At the HSE06 level, Pb₃ZrNb₂O₉ in Cmmm (at the lattice parameters of Pb₃ZrTi₂O₉) shows a calculated bandgap energy of 0.00 eV. At the PET-OMat-S (machine-learned potential) level, a sheet of GeSe2 shows an in-plane ⟨Y2D⟩ of 52.89 N/m. At the GGA-PBEsol level, Mg₂SSe in R-3m (-1.2% biaxial strain parallel to (11-20)) shows an orientationally averaged effective hole mass (harmonic average) of 0.397 mₑ, an energy difference ΔE with respect to the unstrained lattice of 2.626 meV atom⁻¹ and a direction-averaged in-plane stress σip (positive for tension) of -1.898 GPa. According to RPBE, PtPd₅Ge₂Si in Pm has a density of states within about 0.2 eV of the Fermi energy of 0.221 states/eV per atom. According to SevenNet-l3i5 (machine-learned potential), HfZrTi₂Si₄ in Pm has a wavenumber of the lowest-lying optical phonon at the Brillouin zone centre (negative if imaginary) of 122.2 cm⁻¹. At the GGA-PBE level, Cd₂SSe in P3m1 ((10-10) biaxial strain, ε∥ = +2.4%, ε⊥ = 0) shows a calculated bandgap energy of 0.47 eV. According to GGA-PBE, NaBiO2 in R-3m has a ΔHf of -1.28 eV/atom. At the LDA level, vanadium dioxide (VO₂) in Pmc2₁ (at a pressure of 3 GPa) (remark: not the ground state; doubtful: the cells may differ in a second way, such as a distortion that only some of them made, so their differences needn't come from the stated change) shows a density of states within about 0.4 eV of the Fermi energy of 0.871 states/eV per atom, a degree of spin polarisation around EF of 0.32 % and a largest on-site spin moment of 0.287 μB. At the GGA-PBE level, Ti₂Mo₃Ni in Cm shows a lattice parameter a of 9.275 Å, a unit-cell parameter b of 2.652 Å, a c of 8.454 Å, a density of 7.996 g/cm3, a mean nearest-neighbour distance of 2.629 Å and a ∠(a, c) of the conventional cell of 118.0 °. According to PET-OMat-S (machine-learned potential), CaZn₂N₂ in P2/m has a ΔHf of -0.20 eV/atom. According to SevenNet-0+D3(BJ) (machine-learned potential), In2Sb2SeTe5 in R3m has a bulk modulus B of 40 GPa. At the GGA-PBE level, an ultrathin sheet of lead(II) oxide (PbO) (uniaxial strain εyy = -3%, y in-plane and ⊥ shortest lattice vector) shows an energy difference ΔE with respect to the unstrained lattice of -0.056 meV atom⁻¹ and a uniaxial stress (tension positive) of 0.001 N/m. In experiments on unstrained CrMnO4 (Cmcm), the volume is 12.84 Å³/atom (298 K, diffraction). According to PET-OMat-S (machine-learned potential), CrMnO₄ in Cmmm (ε_[100] = -0.75%, uniaxial) has a mean atomic volume of 9.8 A^3/atom. According to GGA-PBE, Sr₂In₂AlPb in P3m1 (ε_[1-100] = +2.4%, uniaxial) has a lattice parameter a of 5.068 Å, a density of 5.735 g/cm3, a mean nearest-neighbour distance of 3.116 Å, a shortest Pb nearest-neighbour distance of 3.073 Å, a d_max from Pb to its first coordination shell of 3.425 Å and a mean ε_trans of -1.094 %. At the GGA-PBEsol level, Cd₃ZnS₂Se₂ in Pm (-1.2% biaxial strain parallel to (001)) shows an orientationally averaged effective hole mass (harmonic average) of 0.216 mₑ, an energy difference ΔE with respect to the unstrained lattice of 2.576 meV atom⁻¹ and a direction-averaged in-plane stress σip (positive for tension) of -1.227 GPa. According to GGA-PBE, Fe₄Pt₃Pd in Cmmm ((010) biaxial strain, ε∥ = +1%, ε⊥ = 0) has a mean nearest-neighbour distance of 2.709 Å, a shortest Pd nearest-neighbour distance of 2.716 Å and a d_max from Pd to its first coordination shell of 2.750 Å. At the r²SCAN level, In₃PAs₂ in Imm2 shows a density of 5.279 g/cm3 and a mean nearest-neighbour distance of 2.588 Å. At the r²SCAN level, calcite calcium carbonate in R-3c shows an orientationally averaged effective hole mass (harmonic average) of 2.665 mₑ. According to GW (G0W0@PBE), Cd2SeTe in P3m1 (+3% biaxial strain in the (0001) plane) has a calculated lowest direct band-gap energy E_dir of 0.694 eV. According to vdW-DF-cx, CdZnGa₄O₈ in F-43m has a mean atomic volume of 11.2 A^3/atom. At the MACE-MPA-0 (machine-learned potential) level, Sn₂SeTe in P-6m2 shows a mean atomic volume of 30.5 A^3/atom. At the MACE-MPA-0 (machine-learned potential) level, La₂MoN₂O₂ in P-6m2 shows a C11 of 188.9 GPa, a C12 of 162.4 GPa, a C13 of 61.85 GPa, a C33 of 250.4 GPa and a C44 of -633.5 GPa. In experiments on Ag (Fm-3m) at ambient pressure, the band gap is 0 eV (a metal, no gap). At the vdW-DF level, Ag in Fm-3m (at 7.5 GPa) shows a calculated bandgap energy of 0.00 eV. According to GGA-PBEsol, L10 TiGa (+1.2% biaxial strain parallel to (001)) has a mean atomic volume of 15.3 A^3/atom.